Computed values

Crystal, Symmetry, Case, Method, Result, observed
CaCl2-type vanadium(IV) oxide, -, -, GGA-PBE, density of states within about 0.4 eV of the Fermi level 0.545 states/eV per atom; spin polarisation near the Fermi level 85.42 %; largest spin moment on one atom 1.051 μB, -
In2AlAs2Sb, Imm2, "(100) surface, 6.5 Å film", GGA-PBE, computed smallest direct gap 0.721 eV, -
(010)-oriented Al₄PAs₂Sb surface, Cm, 6.1 Å film, GGA-PBEsol, mean distance to the nearest neighbour 2.430 Å; distance between the film's outermost nuclei 4.880 Å; shortest distance between two atoms 2.328 Å, -
HfSn2S6, -, sheet, GGA-PBEsol, lattice constant a 6.308 Å; mean distance to the nearest neighbour 2.560 Å; height between the outermost atoms 2.932 Å; mean distance from Sn to its 6 nearest neighbours 2.566 Å, -
Ti₃Co₂NiSi₂Ge, Pm, -, GGA-PBE, mean distance from Si to its 9 nearest neighbours 2.469 Å; mean distance from Ge to its 9 nearest neighbours 2.549 Å, -
La₄Sn₂Pb, I4̄2d, -, GGA-PBEsol, density of states within about 0.4 eV of the Fermi level 0.697 states/eV per atom; energy of mixing from La4Pb3 and La4Sn3 in the I-43d structure -0.153 meV/atom, -
WMoSe2Te2, P3m1, "neutral Te-on-Se antisite (site 1 of 4), 48-atom cell, from the pure elements", rVV10, formation energy 0.7 eV, -
ScGe₂SbTe₅, P3m1, "neutral antisite Te on the Ge sublattice (Te_Ge) (site 1 of 2), 36-atom cell", rev-vdW-DF2, mean outward shift of the defect site's first shell of neighbours 0.138 Å; largest shift of a host atom 0.171 Å, -
WGeSi, Cmcm, "(100) surface, 9.3 Å film", r2SCAN+rVV10, density of states within about 0.2 eV of the Fermi level 0.467 states/eV per atom, -
yttrium orthoniobate, P2/c, -, MACE-MPA-0 (machine-learned potential), volume 13 Å³/atom, YNbO4 (C2/c): volume 12.22 Å³/atom (diffraction)
TiTa₄VC₄, C2/m, "Mo replacing Ta (Mo_Ta) (site 1 of 2), 25% Mo", GGA-PBEsol, density of states within about 0.4 eV of the Fermi level 0.381 states/eV per atom, -
Hf2N2O, I4/mmm, "(101) surface, 7.4 Å film", TPSS, ionization potential 4.9 eV, -
Ga3ScAl2N6, P31m, "(10-10) surface, 4.8 Å film", MACE-MPA-0+D3(BJ) (machine-learned potential), surface energy 2.2 J/m2, -
(010)-oriented γ-YPS surface, -, 5.4 Å film, HSE06@PBE, computed smallest direct gap 5.498 eV, -
(001)-oriented rock-salt strontium monoxide surface, -, 12.8 Å film, PBE+D4, computed smallest direct gap 2.674 eV, "SrO (Fm-3m): smallest direct gap 5.79 eV (at X, at an unstated temperature, by optical measurements, on a single crystal)"
scandium orthoaluminate, R3c, "neutral Sc vacancy defect (Vac_Sc), 40-atom cell, from the pure elements", GGA-PBEsol, formation energy 13.1 eV, -